Calculated properties

compound & space group & system & functional & remark & result & measured \\
\hline
Mo/o-ZrO$_{2}$/Mo stack in short circuit ((001)-oriented Pca2_1 film, (110)-oriented metal) & - & 8 cation planes thick, bcc Mo strained to fit the film, abrupt single-domain model, polarization counted from cubic fluorite, with 1 O added for each outermost cation at its top interface, polarized toward the top interface, planes counted from the interface that the polarization points away from & r2SCAN+rVV10 & not checked against measurements & density of states at the Fermi level in cation plane 1 0.085 per eV per cation; density of states at the Fermi level in cation plane 2 0.0045 per eV per cation; density of states at the Fermi level in cation plane 3 0.00027 per eV per cation; density of states at the Fermi level in cation plane 4 2.7e-05 per eV per cation; density of states at the Fermi level in cation plane 5 2.1e-05 per eV per cation; density of states at the Fermi level in cation plane 6 0.00026 per eV per cation & - \\
α-cristobalite SiO2(101) with 4.9 single silanols per nm² & - & B atom (in BCl; bonded to Cl, and to 2 O of the surface) of the adsorbed product of the step O-H* + O-BCl2* → (O)2BCl* + HCl (earlier: BCl3 binds at O-H and loses Cl as HCl), coverage 0.61 per nm² & HSE06 ΔSCF on r2SCAN+rVV10 geometries & its lab check passed, but had no case like this; the product may have lower forms & core-level B 1s binding energy (from the vacuum level of the adsorbate-free surface, calibrated to one measured line) 199.36 eV & - \\
α-AlF3(11-20) & - & reaction Al* + 3 F* + SiBr4(g) → Al vacancy + AlF2Br(g) + SiFBr3(g) at a top Al atom (originally bonded to 5 F), 1.39 nm² cell & r2SCAN+rVV10 & this method missed its lab check on which materials etch & overall reaction energy per atom removed 3.95 eV & - \\
β-phase ZrF$_{4}$(100) & - & ligand transfer F* + Zn(C2H5)2 → C2H5* + ZnF(C2H5), which hands C2H5 to a top Zr atom (originally bonded to 6 F), 1.54 nm² surface cell & r2SCAN+rVV10 & - & zero-point correction to the adsorption energy before reaction 0.05 eV; zero-point correction to the reaction energy (from the separated reactants to the separated products) -0.01 eV & - \\
scandium trialuminide & Pm-3m & Sb-for-Sc substitution & RPBE on r2SCAN geometries & not checked against measurements & solution energy (against bulk Sb and bulk Sc) 3.87 eV & - \\
reaction Rh(EtCp)(chd)* + O* → Rh(cyclo[C(CHCH3)CHCHCHCH])(chd)* + OH* on Rh(100) & - & chd: 1,3-cyclohexadiene & rev-vdW-DF2 & - & C-H distance in the transition state (breaking bond) 1.37 Å; H-O distance in the transition state (forming bond) 1.17 Å; magnitude of the transition state's imaginary frequency (rigid slab) 984 cm-1; net Bader charge on the adsorbate in the transition state -0.44 e; zero-point correction to the forward barrier -0.11 eV & - \\
germanium-I & - & substitutional Pt, at the measured lattice, charge -1, spin 1/2, about Cs symmetry, nucleus: Ge with 4 Ge at 2.45 to 2.49 Å, 3.85 Å from the atom with the most spin, mean of 2 alike & r2SCAN on HSE06 geometries & sensitive to the k-mesh & net spin on the atom (in its Voronoi cell) 0.019 electrons & - \\
carbon & Fd-3m & substitutional Be, charge +1, spin 3/2, about Td symmetry, nucleus: C with 4 C at 1.51 to 1.55 Å, 2.53 Å from the atom with the most spin, mean of 12 alike & HSE06 & - & isotropic ¹³C hyperfine coupling a -2.04 MHz; axial ¹³C hyperfine coupling b (A∥ = a + 2b) 1.30 MHz; net spin on the atom (in its Voronoi cell) 0.025 electrons; net p spin on the atom (in its PAW sphere) 0.017 electrons & - \\
monoclinic HfO$_{2}$(-111) ALD starting surface with 2.3 terminal hydroxyls and 2.3 bridging hydroxyls (OH) per nm² & - & reaction O-H* + O-Sn(NMe2)3* → (O)2Sn(NMe2)2* + HNMe2 (later ligand exchange; following O-H* + Sn(NMe2)4 → O-Sn(NMe2)3* + HNMe2; the grafted Sn is bonded to two O of the surface), 1.31 nm² surface cell & r2SCAN+rVV10 & this method missed its lab check on barriers; other bonds change too & overall barrier (largest rise from any state to a later one, desorption included) 1.86 eV & - \\
cubic indium monophosphide & F-43m & complex of interstitial H and an O-for-P substitution, charge +2, Cs symmetry, local vibrational mode: the highest of 5, mainly a stretch of O-H & r2SCAN & the structure may be metastable in r2SCAN & isotope shift of the harmonic wavenumber (D in place of the defect's H) -984.1 cm-1; harmonic H/D wavenumber ratio (D in place of the defect's H) 1.374; isotope shift of the harmonic wavenumber (¹⁸O in place of ¹⁶O at the defect's O) -11.8 cm-1 & - \\
the gas-phase dissociation SbCl3(OMe2) → SbCl3 + Me2O & - & - & ωB97M-V//ωB97X-D3(BJ) & not checked against measurements & bond dissociation energy at 0 K 0.40 eV & - \\
cubic gallium(III) antimonide & - & vacant Ga site, spin state with total moment 2 μB for defect charge -1 and 1 μB for defect charge -2 & HSE06 & the spin is unsure; such barriers missed their lab check, and real ones can be far lower & Marcus capture barrier (electron capture at charge -1) 0.59 eV; Marcus capture barrier (hole capture at charge -2) 0.21 eV & - \\
hydroxylated α-Al2O3(0001), with 15.3 bridging OH per nm² & - & adsorbed product of the step O-H* + Sb(NMe2)3 → O-Sb(NMe2)2* + HNMe2, coverage 0.73 per nm² & r2SCAN on r2SCAN+rVV10 geometries & the product may have lower forms & shift of the vacuum level by the adsorbate (relative to the adsorbate-free surface) -0.08 eV & - \\
rhodium silicide (Rh$_{2}$Si) & Pnma & Co$_{2}$Si-type, b < a < c & PBEsol & - & lattice constant a 5.357 Å; lattice constant b 3.923 Å; lattice constant c 7.401 Å & a = 5.41, b = 3.93, c = 7.38 Å (X-ray diffraction, on the paper's own axes) \\
transition state of the gas-phase reaction Mo(N(CH3)2)4 + cyclo[NHSiH2NHSiH2] → Mo(cyclo[NSiH2NHSiH2])(N(CH3)2)3 + HN(CH3)2 & - & singlet path; second reactant: a molecular model of a silazane ring of two Si; surface modeled: silicon nitride & ωB97X-D3(BJ) & - & magnitude of the imaginary frequency 1162 cm-1; total Hirshfeld charge on the first reactant's atoms 0.19 e & - \\
gas-phase reaction VOCl$_{3}$ + HI → VOCl$_{2}$I + HCl & - & - & transition-state theory with Eckart tunneling on ωB97M-V//ωB97X-D3(BJ) & this method missed its lab check on rates & log10 of the reaction probability per collision (100 °C, high-pressure limit) -14.2; log10 of the reaction probability per collision (200 °C, high-pressure limit) -12.0; log10 of the reaction probability per collision (300 °C, high-pressure limit) -10.5; log10 of the reaction probability per collision (400 °C, high-pressure limit) -9.4 & - \\